First-principles data

Compound; Symmetry; Case; expt.; Method; Remark; Result
Fe3NiB4; Pmn21, no. 31; -; -; PBE; -; "density of states N(E) averaged over approximately EF ± 0.4 eV 0.641 states/eV per atom; spin polarization near EF -51.67 %; largest local magnetic moment (spin contribution) 1.162 μ_B"
GaS; -; 2D slab; -; PBEsol; -; conduction band minimum below the vacuum level 3.8 eV
Sn2ZrS6; P-3m1, no. 164; -; -; PBE+D3(BJ); -; atomic volume 22 Å³/atom
TaSn3Se8; P2/m, no. 10; -0.5% (010) biaxial strain; -; r2SCAN+D3(BJ); -; "longest Sn–neighbour distance in the first coordination sphere 2.758 Å; perpendicular strain ε⊥ along the (010) normal 0.180 %"
Zr4AgCu; C2/m, no. 12; ε_[010] = +1.5%, uniaxial; -; PBEsol; -; atomic volume 20 Å³/atom
PtNi3Si4; Pm; -; -; PBEsol; -; atomic volume 13 Å³/atom
2H-SiC; P63mc; -; volume = 10.34 Å³/atom (diffraction); PBEsol; -; atomic volume 10 Å³/atom
Mn3Ni9Ga4; P4/mmm; +1.6% biaxial strain in the (001) plane; -; PBE; -; atomic volume 12 Å³/atom
Mo2SSe3; P-3m1; -; -; PBE+D3(BJ); -; computed direct gap Eg,dir 0.847 eV
LaPd3B; Pm-3m; at 4 GPa; -; r²SCAN; -; "density of states N(E) averaged over approximately EF ± 0.2 eV 0.814 states/eV per atom; stiffness matrix element C11 207.8 GPa; stiffness matrix element C12 128.6 GPa; stiffness matrix element C44 -35.07 GPa"
wurtzite ZnSe; P63mc, no. 186; -2.4% (10-10) biaxial strain; -; Stillinger-Weber (force field); -; "strain energy 8.890 meV atom⁻¹; mean in-plane stress (negative in compression) -2.724 GPa"
Mn2NiHgAl4; Pmmm, no. 47; -; -; WC; -; net magnetization 0.5 μB per atom
CoSe; P63/mmc; -; -; LDA; -; density of states N(E) averaged over approximately EF ± 0.2 eV 0.924 states/eV per atom
InGaS2; -; sheet; -; rSCAN; doubtful; ionisation energy 6.5 eV
Ni2Ge; P63/mmc, no. 194; +1% (0001) biaxial strain; -; BLYP; -; atomic volume 13 Å³/atom
CrVO3; R32, no. 155; (0001) biaxial strain, ε∥ = +2%, ε⊥ = 0; -; PBE; -; net magnetization 0.0 μB per atom
ZnGeBr6; -; 2D slab; -; r²SCAN; -; ionisation energy 7.3 eV
delta-MoN; P63mc, no. 186; ε_[0001] = -1%, uniaxial; -; PBE; -; "density of states N(E) averaged over approximately EF ± 0.4 eV 0.398 states/eV per atom; strain energy 2.056 meV atom⁻¹; uniaxial stress (tension positive) -5.956 GPa"
ScNbMo2Fe2; Imm2; -; -; PBE; without LO-TO splitting; highest phonon wavenumber at q = 0 (without LO–TO splitting) 349 cm-1
TlNiAsO4; C2/c, no. 15; -; -; PBE+U; -; net magnetization 0.0 μB per atom
Al3P2As; P3m1, no. 156; -; -; PBE0@PBE; -; computed direct gap Eg,dir 3.798 eV
rhombohedral KNbO3; R3m, no. 160; -0.8% (0001) biaxial strain; -; HSE06@PBE; -; computed Eg 4.2 eV
Zr2Si3C3Sn2; R3m; -; -; LDA; -; atomic volume 16 Å³/atom
cubic perovskite PbHfO3; -; Pmmm prior to relaxation; PbHfO3 (Pbam): volume = 13.97 Å³/atom (diffraction); PBE+rVV10L; -; atomic volume 14 Å³/atom
GaPO4; I-4; -; "GaPO4 (P3121): electronic permittivity = 2.57 (optical); GaPO4 (cristobalite type): refractive index = 1.56 (at 589 nm)"; r²SCAN; -; "wavenumber of the lowest-lying optical phonon at the Brillouin zone centre (negative if imaginary) 138.3 cm-1; average ε∞ 2.362; polarization-averaged long-wavelength refractive index 1.537; optical anisotropy Δn (ne − no) 0.010"
Na2La2Ti3O10; I4/mmm; at 8 GPa; -; r²SCAN; doubtful; hole conductivity effective mass (directional harmonic mean) 1.417 m_0
Nb6As5P; C2; +3% biaxial strain in the (001) plane; -; HSEsol; -; computed Eg 0.0 eV
Nb2AsP; Imm2, no. 44; +0.5% (001) biaxial strain; -; PBE; -; atomic volume 17 Å³/atom
bcc Ni; -; under an applied pressure of 10 GPa; Ni (Fm-3m) at ambient pressure: band gap = 0 eV (a metal, no gap); WC; -; computed Eg 0.0 eV
HfZrC2; P4/mmm, no. 123; ε_[100] = -1.5%, uniaxial; -; PBEsol; -; density of states N(E) averaged over approximately EF ± 0.2 eV 0.141 states/eV per atom
ScVC2; R-3m, no. 166; -; -; PET-OMat-S (machine-learned potential); -; atomic volume 11 Å³/atom
WMoS4; P-6m2; +1% uniaxial strain along [0001]; -; rev-vdW-DF2; -; "strain energy 0.128 meV atom⁻¹; uniaxial stress (tension positive) 0.472 GPa"